In2NAs (R3m) | DFT-r2SCAN | V/N 21 Å3/atom
Tl₂SnPbI₆ (P4/m) | DFT-PBEsol | V/N 43 Å3/atom
CaCd₂S₃ (Cmmm) | DFT-PBEsol | V/N 24 Å3/atom
Pt₂GeSi (P2₁/m) | DFT-PBE | V/N 16 Å3/atom
Ca₂TiSnO₆ (Pmm2), at a pressure of 16 GPa | PET-OMAD-S (machine-learned potential) | V/N 11 Å3/atom
TiCoNiSi2 (I-4m2) | PET-OMat-S (machine-learned potential) | V/N 13 Å3/atom
rorisite (CaFCl) | DFT-r2SCAN | V/N 17 Å3/atom [experimental value: volume 17.23 Å³/atom (diffraction)]
rock-salt lithium hydride, -1% biaxial strain parallel to (111) | MACE-MPA-0+D3(BJ) (machine-learned potential) | V/N 7 Å3/atom [experimental value: unstrained LiH (Fm-3m): volume 8.45 Å³/atom (diffraction)]
MgZn₂O₃ (P3m1), at a pressure of 4 GPa | DFT-PBE | V/N 12 Å3/atom
HfTiGe₂ (Pmma), uniaxially strained by -2.4% along [001] | DFT-PBEsol | V/N 17 Å3/atom
Li₂FeP₂S₆ (P312), +1.5% biaxial strain parallel to (0001) | MACE-MPA-0 (machine-learned potential) | V/N 20 Å3/atom
Ga₃PAs₂ (P3m1), ordering with P3m1 symmetry, 17% of pairs unlike | PET-OMAD-S (machine-learned potential) | V/N 22 Å3/atom
sigma-phase Ta₂Al, at a pressure of 5 GPa | EAM (force field) | V/N 18 Å3/atom
SiSH₂ (P4/mmm) | SCAN | V/N 12 Å3/atom
Ti₂N₂O (Cmc2₁), uniaxially strained by +2% along [100] | PET-OMat-S (machine-learned potential) | V/N 17 Å3/atom
Hf₂ZrTaO₈ (Pmm2), -0.5% biaxial strain parallel to (001) | DFT-PBE | V/N 11 Å3/atom
NbRh (Pmma) | CHGNet 0.3.0 (machine-learned potential) | V/N 16 Å3/atom [experimental value: volume 15.25 Å³/atom (diffraction)]
Ga₂ZnO₄ (R3m) | DFT-PBE | V/N 11 Å3/atom
PbSrHfTiO₆ (F4̄3m) | DFT-PBEsol | V/N 13 Å3/atom
In₂GaNAs₂ (Cm) | DFT-PBEsol | V/N 21 Å3/atom
Ga3Al3Sb3Bi2As (Cm), at 3 GPa | DFT (LDA) | V/N 26 Å3/atom
β-quartz germanium oxide | DFT-PBE | V/N 17 Å3/atom [experimental value: GeO2 (P42/mnm): volume 9.26 Å³/atom (diffraction)]
PdNiSi (F4̄3m) | DFT-PBE | V/N 15 Å3/atom
SnCSi₂O₈ (C2) | DFT-r2SCAN | V/N 12 Å3/atom